DFT-PBEsol predicts that epsilon1-Cu₃Ge has a density of 8.95 g/cm³, an energy above competing phases of -18 meV/atom and a states at Fermi level of 0.27 per eV per atom.

DFT-r2SCAN gives Ta3Fe8Ga [P3m1] a largest atomic moment of 2.46 μB, a magnetisation of 1.16 T, a size of the spin polarisation at Fermi level of 10 % and a lead of parallel spins over the best other order of 10 meV per magnetic atom.

DFT-r2SCAN predicts that spinel ZnCr₂S₄ [Fd3̄m] has a shear modulus of 47 GPa and a Young's modulus of 121 GPa.

DFT-HSE06 predicts that Li₂Ca₃Zn₂P₄ [P3̄m1] has a computed band gap of 1.54 eV.

DFT-r2SCAN predicts that CaNi₄B [P6/mmm] has a bulk modulus of 151 GPa.

DFT-HSE06 predicts that V_O⁰ in La₃GaO₆ [Cmc2₁] (O-rich growth conditions) has a defect formation energy of 4.70 eV.

DFT-r2SCAN gives NiSi₃ [P2₁/m] an energy of formation of -0.14 eV/atom.

DFT-r2SCAN predicts that Ca₆Ir₂In [Immm] has a mean energy of a set of vacancies of 0.69 eV.

GW (G0W0 from r²SCAN) predicts that cubic BAs (start: r²SCAN) has a computed band gap of 2.06 eV. When it is measured, the band gap is 1.82 eV (cubic (zinc blende), single crystal, 300 K, UV-visible absorption).

DFT-r2SCAN gives HfCuGa [P6₃/mmc] an energy of formation of -0.43 eV/atom.

DFT-r2SCAN gives the Ca₅Ni₁₇Ge₈ (021) surface [Amm2] (spin polarisation off) a surface energy of 1.42 J/m2.

DFT-r2SCAN gives the TcRu₃ (0001) surface [P6₃/mmc] an adsorption energy of H2O by r2SCAN of -0.64 eV, an adsorption energy of NH3 by r2SCAN of -1.10 eV and an adsorption energy of H2O less that of NH3 by r2SCAN of 0.455 eV.

a hydrogen-like model (on r²SCAN+rVV10's band mass) predicts that P_S in 2H-WS₂ (remark: a hydrogen-like estimate) has a defect's acceptor level, above the valence-band top of 0.09 eV and a defect's deepest level, from the nearer band edge of 0.09 eV.

r²SCAN+rVV10 gives La3As2Se [Immm] a volume of 29.0 Å³/atom.

DFT-r2SCAN gives the KBaGdMo₃O₁₂ (100) surface [C2] a surface energy of 0.57 J/m2.

DFT-r2SCAN gives La₂RuZn [P2₁/m] a volume of 25.4 Å³/atom.